DFT results

VY2PO8 (space group I-4m2), ε_biax = -1% in the (001) plane
functional: DFT (r2SCAN)
strain component in the direction normal to (001): 0.556 %

Ti2ZrBa3O9 (space group Amm2)
functional: DFT (r2SCAN)
remark: doubtful: it includes the strain energy of another functional's geometry
heat of formation: -3.47 eV atom⁻¹

Ti3PbSr2O9 (space group P4/mmm)
functional: DFT (PBE)
remark: doubtful
hole effective mass mh* harmonically averaged over directions: 1.492 m_0

rutile TiO2 (space group P42/mnm)
functional: PBEsol+U
atomic volume: 10.7 A^3/atom
expt.: volume = 10.41 Å³/atom (diffraction)

ordered Hg0.5Zn0.5S (space group P3m1), shear strain of +4.5% between the [1-100] and [11-20] directions
functional: HSE06@PBE
calculated Eg^dir: 1.186 eV

Zn3Hg2CdO6 (space group Cm), ε_biax = +1.5% in the (100) plane
functional: PET-OMat-S (machine-learned potential)
elastic strain energy: 2.201 meV atom⁻¹
⟨σ∥⟩ (tension positive): 1.575 GPa

boron phosphide (space group F-43m), fixed BAs cell
functional: B3LYP
calculated Eg^dir: 4.719 eV
expt.: BP (F-43m): smallest direct gap = 4.25 eV (film, photo- and electroreflectance)

ordered Mg0.25Cd0.25Zn0.5Te (space group Cm), under biaxial strain of +1.5% in the (001) plane, other dimensions fixed
functional: GLLB-SC
calculated electronic band gap: 1.98 eV

SnHfPb2O6 (space group Fm-3m)
functional: DFT (r2SCAN)
atomic volume: 13.8 A^3/atom

ordered Mg0.375Zn0.625O (space group P3m1), uniaxial ε_[1-100] = +3%, ε⊥ = 0
functional: DFT (PBEsol)
hole effective mass mh* harmonically averaged over directions: 0.756 m_0
elastic strain energy: 6.374 meV atom⁻¹
uniaxial stress σ (positive in tension): 5.885 GPa

MoZrN2 (space group R-3m)
functional: SevenNet-l3i5 (machine-learned potential)
VRH shear modulus G: 64.12 GPa
Young's modulus (Voigt–Reuss–Hill average): 178.3 GPa
c11: 393.4 GPa
c12: 270.6 GPa
c13: 224.7 GPa
c33: 284.3 GPa

Cd3S2Se (space group P3m1)
functional: DFT (PBE)
remark: doubtful: it includes the strain energy of another functional's geometry
heat of formation: -0.63 eV atom⁻¹

K2PbBrF6 (space group Fm-3m)
functional: LAK
density of electronic states g(E) within roughly 0.2 eV on either side of the Fermi level: 0.898 states/eV per atom

Ir3TaO8 (space group Cmmm), uniaxial strain ε = -2.25% along [001]
functional: DFT (PBE)
longest Ir–X distance (X = first-shell neighbor): 2.076 angstrom
average transverse strain: 0.912 %

TiKSSe (space group Pmm2)
functional: SevenNet-0 (machine-learned potential)
softest optical mode frequency at q = 0 (negative if unstable): 71.62 cm⁻¹

SnCuInAg (space group Pmn21), shear strain of +2.4% between the [100] and [010] directions
functional: DFT (PBEsol)
mean nearest-neighbor separation: 2.690 angstrom
smallest first-neighbour distance of tin: 2.712 angstrom
longest Sn–X distance (X = first-shell neighbor): 3.354 angstrom

ordered Cd0.5Hg0.5Se (space group P-4m2)
functional: DFT (PBEsol)
heat of formation: -0.38 eV atom⁻¹

hcp palladium (space group P63/mmc)
functional: DFT (PBE)
atomic volume: 15.4 A^3/atom
expt.: Pd (Fm-3m): volume = 14.75 Å³/atom (diffraction)

YRbS2 (space group R-3m), ε_biax = +2% in the (11-20) plane
functional: HSE06@PBE
calculated electronic band gap: 3.37 eV
expt.: YRbS2 (R-3m): band gap = 4.04 eV (doped, band edge in photoluminescence excitation)

GeSi3O8 (space group P2/m), -3.6% uniaxial strain along [100]
functional: PET-OMat-S (machine-learned potential)
elastic strain energy: 10.07 meV atom⁻¹
uniaxial stress σ (positive in tension): -10.54 GPa

Li4AsF (space group R-3m)
functional: DFT (PBEsol)
heat of formation: -1.27 eV atom⁻¹

MgCd4S4Se (space group R3m)
functional: DFT (PBEsol)
average electron effective mass: 0.13 m_0

gold
functional: DFT (PBE)
lattice constant a: 4.175 angstrom
density: 17.98 g/cm^3
mean nearest-neighbor separation: 2.952 angstrom
shortest Au nearest-neighbor distance: 2.952 angstrom
expt.: a = 4.079 Å (fcc, 298 K, X-ray diffraction), density = 19.3 g/cm³ (pure)

AlGaInN3 (space group P3m1)
functional: HSE06@PBE
calculated electronic band gap: 2.34 eV